DFT results

crystal; symmetry; system; functional; calculated band gap Eg [eV]; experiment
ScCrC₂; Pmmn; -; DFT-r2SCAN; 0.00; -
LiAuAs₂I₈; C2; start: r²SCAN; GW (G₀W₀@r2SCAN); 2.70; -
Nb₃SbS₆; P6₃22; -; DFT-r2SCAN; 0.00; -
MgCrMoO₄; Imm2; -; DFT-HSE06; 2.67; -
SrRuCdH₆; F-43m; -; DFT-HSE06; 3.91; -
KGa₃; I-4m2; -; GW (G₀W₀@r2SCAN); 0.62; -
CdTi(BO₃)₂; R-3; -; DFT-HSE06; 4.46; -
GaAl₂AsSe₃; Pmm2; -; DFT-HSE06; 2.16; -
Li₃CoMoO₅; P-1; -; r2SCAN+U; 1.71; -
ThTe2; P4/nmm; -; DFT-HSE06; 0.32; -
KOCN; R3m; -; DFT (LDA); 4.26; -
NaCd4P3; R-3m; -; rev-vdW-DF2; 0.00; NaCd4P3 (R-3m): band gap 1.0 eV (nanostructure, diffuse reflectance)